Calculated properties

According to r2SCAN+U, Ni<sub>5</sub>FeO<sub>6</sub> in C2/m has a theoretical minimum direct band gap of 2.22 eV.
At the DFT-r2SCAN level, Na<sub>2</sub>Zr<sub>7</sub>N<sub>10</sub> in C2/m shows a theoretical minimum direct band gap of 0.67 eV.
According to r2SCAN+rVV10, Ag<sub>2</sub>MgSnSe<sub>4</sub> in I-42m has a theoretical minimum direct band gap of 0.44 eV.
According to DFT-HSE06, Sr<sub>2</sub>CoAlO<sub>5</sub> in Ima2 has a theoretical minimum direct band gap of 2.49 eV.
According to DFT-HSE06, BaSrV<sub>4</sub>N<sub>8</sub> in P-31m has a theoretical minimum direct band gap of 2.37 eV and a theoretical band-gap energy (incl. SOC) of 2.27 eV.
According to DFT-HSE06, Ca<sub>3</sub>MgSb<sub>2</sub>N<sub>6</sub> in C2/m has a theoretical minimum direct band gap of 2.86 eV and a theoretical band-gap energy (incl. SOC) of 2.86 eV.
At the DFT-HSE06 level, Li<sub>2</sub>ZnSnS<sub>4</sub> in I-4 shows a theoretical minimum direct band gap of 3.34 eV. In experiments on Li2ZnSnS4 (Pc), the band gap is 2.87 eV (powder, diffuse reflectance).
At the DFT-HSE06 level, InSeCl in P2<sub>1</sub>/c shows a theoretical minimum direct band gap of 2.90 eV.
According to DFT-HSE06, SnGe<sub>4</sub>Si<sub>5</sub> in I-4 has a theoretical minimum direct band gap of 1.70 eV and a theoretical band-gap energy (incl. SOC) of 0.97 eV.
At the DFT-HSE06 level, Mo2SeS3 in P3m1 shows a theoretical minimum direct band gap of 1.68 eV.
According to DFT-HSE06, chalcopyrite CuAlS<sub>2</sub> in I-42d has a theoretical minimum direct band gap of 3.16 eV. Measurements on it find a band gap of 3.5 eV (chalcopyrite, 298 K).
At the DFT-HSE06 level, Sb<sub>2</sub>O<sub>4</sub>(SO<sub>4</sub>) in P-1 shows a theoretical minimum direct band gap of 3.88 eV, a theoretical band-gap energy (incl. SOC) of 3.86 eV, a volumetric mass density of 4.65 g/cc and a formation energy ΔE<sub>cp</sub> relative to the most competing phases of -25 meV/atom.
According to DFT-HSE06, Al4Ge3O12 in I222 has a theoretical minimum direct band gap of 5.26 eV.
According to DFT-HSE06, Ba<sub>2</sub>HoGaSe<sub>5</sub> in Pnma (remark: 4f levels left out) has a theoretical minimum direct band gap of 2.93 eV and a theoretical band-gap energy (incl. SOC) of 2.76 eV.
At the DFT-HSE06 level, NaSi<sub>2</sub>P<sub>3</sub> in C2/c shows a theoretical minimum direct band gap of 1.51 eV.
According to DFT-HSE06, Sc<sub>2</sub>Al<sub>2</sub>C<sub>3</sub> in R-3m has a theoretical minimum direct band gap of 1.36 eV, a volumetric mass density of 3.56 g/cc and a formation energy ΔE<sub>cp</sub> relative to the most competing phases of -45 meV/atom.
According to DFT-HSE06, Cd<sub>2</sub>Zn<sub>2</sub>PSe<sub>2</sub>Br in Pc has a theoretical minimum direct band gap of 2.15 eV and a theoretical band-gap energy (incl. SOC) of 2.08 eV.
At the DFT-HSE06 level, Zn7Ga2Ge3O16 in P2 shows a theoretical minimum direct band gap of 3.74 eV.
At the DFT-HSE06 level, ZnMoTeO<sub>6</sub> in P2<sub>1</sub>2<sub>1</sub>2 shows a theoretical minimum direct band gap of 4.51 eV, a theoretical band-gap energy (incl. SOC) of 4.32 eV, a volumetric mass density of 5.19 g/cc and a formation energy ΔE<sub>cp</sub> relative to the most competing phases of 19 meV/atom. As measured, it has a density of 5.412 g/cm³ (orthorhombic, from X-ray cell).
According to DFT-r2SCAN, LiLu<sub>2</sub>CuSe<sub>4</sub> in Pmc2<sub>1</sub> has a theoretical minimum direct band gap of 1.75 eV.
According to DFT-HSE06, ZrTi3O8 in C2/c has a theoretical minimum direct band gap of 4.02 eV.
According to DFT-HSE06, AuTaO<sub>2</sub>F<sub>2</sub> in Cmmm has a theoretical minimum direct band gap of 2.90 eV.
According to DFT-HSE06, GaSiSe in R-3m has a theoretical minimum direct band gap of 1.53 eV and a theoretical band-gap energy (incl. SOC) of 1.51 eV.
According to r2SCAN+U, FeTeO<sub>3</sub> in Pnma has a theoretical minimum direct band gap of 2.98 eV.